{"formula": "WC-type NbN", "case": "at 12 GPa", "xc": "rSCAN", "density of states within about 0.2 eV of the Fermi energy [states/eV per atom]": 0.091}
{"formula": "Ca2CuO2Cl2", "sg": "I4/mmm", "xc": "PBE+D3(BJ)", "mean atomic volume [Å³/atom]": 15.9, "measured": "volume = 15.99 Å³/atom (diffraction)"}
{"formula": "ordered Sn1.5Ge1.5As4", "sg": "R3", "xc": "PBE", "remark": "without LO-TO splitting", "highest-frequency Γ mode without LO–TO splitting [cm^-1]": 243}
{"formula": "purple plague (Al2Au)", "sg": "Fm-3m", "xc": "PET-OMAD-S (machine-learned potential)", "mean atomic volume [Å³/atom]": 18.0, "measured": "volume = 18.00 Å³/atom (diffraction)"}
{"formula": "ScHO2", "sg": "P21/m", "xc": "rev-vdW-DF2", "computed energy band gap [eV]": 3.99}
{"formula": "W4Se5Te3", "sg": "Cm", "case": "-0.8% biaxial strain in the (100) plane", "xc": "PBE+D3(BJ)", "distance from selenium to the furthest atom in its first coordination sphere [angstrom]": 2.547, "εzz (z normal to the (100) plane) [%]": 0.338}
{"formula": "MoAl2", "sg": "I41/amd", "xc": "r2SCAN+rVV10", "remark": "doubtful: the average over energy may be far from the value at the Fermi level itself, and can even change the other way", "density of states within about 0.4 eV of the Fermi energy [states/eV per atom]": 0.698}
{"formula": "TaW2CN2", "sg": "Amm2", "case": "on the lattice of VW2CN2", "xc": "r2SCAN", "density of states within about 0.2 eV of the Fermi energy [states/eV per atom]": 0.311}
{"formula": "gamma-TiH", "sg": "P42/mmc", "xc": "r2SCAN", "density of states within about 0.2 eV of the Fermi energy [states/eV per atom]": 0.478, "mean Fermi speed [10⁵ m/s]": 2.779}
{"formula": "MnCoPd3Ni3", "sg": "P-4m2", "xc": "SevenNet-l3i5 (machine-learned potential)", "lowest zone-centre optic mode frequency (negative when imaginary) [cm^-1]": 93.01}
{"formula": "ZrCo6Ge3Si3", "sg": "P-6m2", "xc": "LDA", "density of states within about 0.4 eV of the Fermi energy [states/eV per atom]": 0.694}
{"formula": "Zr3TaAl2C2", "sg": "P3m1", "case": "+0.75% uniaxial strain along [0001]", "xc": "r2SCAN", "mean atomic volume [Å³/atom]": 16.5}